{"compound": "In5AlN4As2", "space_group": "P3m1", "method": "PET-OMAD-S (machine-learned potential)", "cell volume per atom [Å³ per atom]": 18.1}
{"compound": "BaLuP2O8", "space_group": "P-3m1", "system": "-1% biaxial strain parallel to (0001)", "method": "r2SCAN", "cell volume per atom [Å³ per atom]": 15.5}
{"compound": "ordered Cu2CdSn0.5Si0.5SSe3", "space_group": "Cm", "system": "+3% uniaxial deformation along [001]", "method": "HSE06", "cell volume per atom [Å³ per atom]": 23.1}
{"compound": "C7H3ClN2O2", "space_group": "P-1", "system": "at 1.5 GPa", "method": "SevenNet-0+D3(BJ) (machine-learned potential)", "remark": "doubtful: it relaxed to a cell whose proportions differ from the given one's by over 8%", "cell volume per atom [Å³ per atom]": 11.2, "measured": "C7H3ClN2O2 (P-1) at ambient pressure: volume 12.91 Å³/atom (294 K, diffraction)"}